At the r2SCAN+rVV10 shifted to the HSE06 gap level, monoclinic CsCuCl3 [C2/m, monoclinic] shows a principal refractive index at 589 nm (32° from a) of 1.84, a real part of the refractive index for E ∥ b at 589 nm of 1.88 and a principal index of refraction at λ = 589 nm with vibration direction 35° from c of 1.99. Experimentally, CsCuCl3 (P6122) has a refractive index of 1.75 (powder, at 589 nm, in the basal plane, grain immersion).
At the r2SCAN+rVV10 shifted to the HSE06 gap level, monoclinic CsNpPuCl6 [C2/c, monoclinic] shows a real part of the refractive index for E ∥ b at 589 nm of 1.42, a n (λ = 589 nm, E nearly ⊥ ab) of 1.75 and a principal refractive index at 589 nm (9° from a) of 1.85.
According to r2SCAN+U+rVV10 shifted to the HSE06 gap, trigonal MnSnVCl6 [P-31c, trigonal] has a n(E ⊥ c) at 589 nm of 2.07 and a nc(589 nm) of 2.08.
According to r2SCAN shifted to the HSE06 gap, CsHf2(PO4)3 [R-3c] has a n(E ⊥ c) at 589 nm of 1.68 and a nc(589 nm) of 1.70.
At the r2SCAN+rVV10 shifted to the HSE06 gap level, C6H12Cl2CuN4O4 [P21/c] shows a principal index of refraction at λ = 589 nm with vibration direction 54° from c of 1.54, a real part of the refractive index for E ∥ b at 589 nm of 1.67 and a principal refractive index at 589 nm (25° from a) of 1.76.
According to r2SCAN shifted to the HSE06 gap, orthorhombic Ca3NbN3 [Cmcm, orthorhombic] has a refractive index n along [100] at λ = 589 nm of 2.76, a real part of the refractive index for E ∥ b at 589 nm of 2.64 and a nc(589 nm) of 1.27.
According to r2SCAN+U+rVV10 shifted to the HSE06 gap, tetragonal SrMnCl4 [I41/amd, tetragonal] has a n(E ⊥ c) at 589 nm of 1.67 and a nc(589 nm) of 1.71.
At the r2SCAN shifted to the HSE06 gap level, orthorhombic Lu2S3 [Pnma, orthorhombic] shows a refractive index n along [100] at λ = 589 nm of 2.94, a real part of the refractive index for E ∥ b at 589 nm of 2.91 and a nc(589 nm) of 3.03.
According to r2SCAN shifted to the HSE06 gap + SOC, tetragonal BiSbOS2 [P4/nmm, tetragonal] has a n(E ⊥ c) at 589 nm of 2.81 and a nc(589 nm) of 3.56.
According to r2SCAN+U shifted to the HSE06 gap, orthorhombic SrCo2Fe(PO4)3 [Imma, orthorhombic] has a refractive index n along [100] at λ = 589 nm of 1.84, a real part of the refractive index for E ∥ b at 589 nm of 1.80 and a nc(589 nm) of 1.82.
According to r2SCAN+rVV10 shifted to the HSE06 gap, triclinic RuW2Te4 [P1, triclinic] has a principal index of refraction at λ = 589 nm with vibration direction 40° from c of 3.74, a principal refractive index at 589 nm (37° from a) of 4.02 and a principal index of refraction at λ = 589 nm with vibration direction 50° from c of 4.22.
According to r2SCAN+rVV10 shifted to the HSE06 gap, monoclinic SnH5C2PO3 [Cc, monoclinic] has a principal index of refraction at λ = 589 nm with vibration direction 34° from c of 1.76, a real part of the refractive index for E ∥ b at 589 nm of 1.76 and a principal refractive index at 589 nm (43° from a) of 1.78.
At the r2SCAN shifted to the HSE06 gap level, orthorhombic Ca3GaP3 [Pnma, orthorhombic] shows a refractive index n along [100] at λ = 589 nm of 3.32, a real part of the refractive index for E ∥ b at 589 nm of 3.29 and a nc(589 nm) of 3.31.
At the r2SCAN shifted to the HSE06 gap + SOC level, orthorhombic RbK2Tl2Cl5 [Immm, orthorhombic] shows a refractive index n along [100] at λ = 589 nm of 1.83, a real part of the refractive index for E ∥ b at 589 nm of 1.87 and a nc(589 nm) of 1.84.
At the r2SCAN+U shifted to the HSE06 gap level, triclinic Ni2CrV3(PO4)6 [P1, triclinic] shows a principal index of refraction at λ = 589 nm with vibration direction 17° from c of 1.54, a principal refractive index at 589 nm (44° from a) of 1.72 and an index of refraction at 45° to the b-axis for a wavelength of 589 nm of 1.79.
At the r2SCAN shifted to the HSE06 gap level, monoclinic Sr2AlH7 [C2/c, monoclinic] shows a principal index of refraction at λ = 589 nm with vibration direction 14° from c of 1.99, a real part of the refractive index for E ∥ b at 589 nm of 2.01 and a principal refractive index at 589 nm (11° from a) of 2.03.